Calculated properties

calcite (CaCO3) by optB86b-vdW -> second-order elastic constant C33 86.8 GPa, second-order elastic constant C44 35.1 GPa, second-order elastic constant C66 46.9 GPa [experimental value: C33 85.57 GPa (calcite, single crystal, 300 K), C44 32.7 GPa (calcite, single crystal, 298 K), C66 43.7 GPa (calcite, single crystal)]
cubic perovskite MnTlCl3 (Pm-3m) by PBE+U -> second-order elastic constant C33 55.8 GPa, second-order elastic constant C44 14.0 GPa, second-order elastic constant C66 14.0 GPa
Cr (Im-3m) by r2SCAN+rVV10 -> second-order elastic constant C33 320 GPa, second-order elastic constant C44 110 GPa, second-order elastic constant C66 110 GPa [experimental value: C44 100.8 GPa (single crystal, 300 K)]
Pt by r2SCAN+D3 -> second-order elastic constant C33 348 GPa, second-order elastic constant C44 62.1 GPa, second-order elastic constant C66 62.1 GPa [experimental value: C44 77 GPa (fcc)]
NaCl-type LaS by BLYP -> second-order elastic constant C33 162 GPa, second-order elastic constant C44 22.8 GPa, second-order elastic constant C66 22.8 GPa
permingeatite (Cu3SbSe4) by HSEsol -> second-order elastic constant C33 92.0 GPa, second-order elastic constant C44 39.4 GPa, second-order elastic constant C66 40.1 GPa
chalcopyrite SnZnP2 by PBE -> second-order elastic constant C33 102 GPa, second-order elastic constant C44 50.8 GPa, second-order elastic constant C66 50.5 GPa
perovskite MnNaF3 by PBE -> second-order elastic constant C33 88.2 GPa, second-order elastic constant C44 20.9 GPa, second-order elastic constant C66 24.5 GPa
MnB4 (P21/c) by revPBE+D3 -> second-order elastic constant C33 571 GPa, second-order elastic constant C44 257 GPa, second-order elastic constant C66 256 GPa
AgAuTe4 (P2/c) by r2SCAN+D4 -> second-order elastic constant C33 83.5 GPa, second-order elastic constant C44 16.1 GPa, second-order elastic constant C66 27.0 GPa
pyrochlore Ti2Y2O7 (Fd-3m) by r2SCAN+rVV10 -> second-order elastic constant C33 367 GPa, second-order elastic constant C44 108 GPa, second-order elastic constant C66 108 GPa [experimental value: C44 97.18 GPa (single crystal, resonant ultrasound spectroscopy)]
ω-WB2 by MS2 -> second-order elastic constant C33 677 GPa, second-order elastic constant C44 234 GPa, second-order elastic constant C66 240 GPa
EuB6 (Pm-3m) by LDA -> second-order elastic constant C33 475 GPa, second-order elastic constant C44 65.5 GPa, second-order elastic constant C66 65.5 GPa [experimental value: C44 60 GPa (single crystal, 200 K, ultrasonic)]
gamma′-Ni3Al (Pm-3m) by optB88-vdW -> second-order elastic constant C33 248 GPa, second-order elastic constant C44 123 GPa, second-order elastic constant C66 123 GPa [experimental value: C44 125.8 GPa (cubic L12, single crystal)]
sursassite Mn2Al3Si3O14H3 by PBEsol -> second-order elastic constant C33 272 GPa, second-order elastic constant C44 59.2 GPa, second-order elastic constant C66 86.4 GPa
alpha-Fe2O3 (R-3c) by r2SCAN0 -> second-order elastic constant C33 355 GPa, second-order elastic constant C44 100 GPa, second-order elastic constant C66 106 GPa [experimental value: C33 299.2 GPa (single crystal, 298 K, ultrasonic), C44 85 GPa (α, 300 K), C66 93.5 GPa (hematite, single crystal)]
rock-salt EuO by PBEsol -> second-order elastic constant C33 239 GPa, second-order elastic constant C44 58.7 GPa, second-order elastic constant C66 58.7 GPa [experimental value: C44 54.2 GPa (78 K)]
FeNbSb (F-43m) by HSEsol -> second-order elastic constant C33 390 GPa, second-order elastic constant C44 77.2 GPa, second-order elastic constant C66 77.2 GPa
GaCr2C (P6_3/mmc) by RPBE -> second-order elastic constant C33 288 GPa, second-order elastic constant C44 110 GPa, second-order elastic constant C66 109 GPa
ZrSiO4 (I4_1/amd) by vdW-DF3-opt2 -> second-order elastic constant C33 456 GPa, second-order elastic constant C44 105 GPa, second-order elastic constant C66 45.9 GPa [experimental value: C33 489.6 GPa (zircon), C44 113.6 GPa (zircon), C66 48.5 GPa (ultrasonic pulse superposition and phase comparison)]
Fe4PrP12 (Im-3) by revPBE -> second-order elastic constant C33 310 GPa, second-order elastic constant C44 111 GPa, second-order elastic constant C66 111 GPa
CsCl-type CsI by HSE06+D3 -> second-order elastic constant C33 26.7 GPa, second-order elastic constant C44 9.2 GPa, second-order elastic constant C66 9.2 GPa [experimental value: C44 6.2 GPa (single crystal, 298 K, adiabatic)]
K2CdC4N4 (Fd-3m) by LDA -> second-order elastic constant C33 26.7 GPa, second-order elastic constant C44 2.0 GPa, second-order elastic constant C66 2.0 GPa
chalcopyrite CuGaSe2 (I-42d) by SCAN -> second-order elastic constant C33 96.1 GPa, second-order elastic constant C44 43.9 GPa, second-order elastic constant C66 45.8 GPa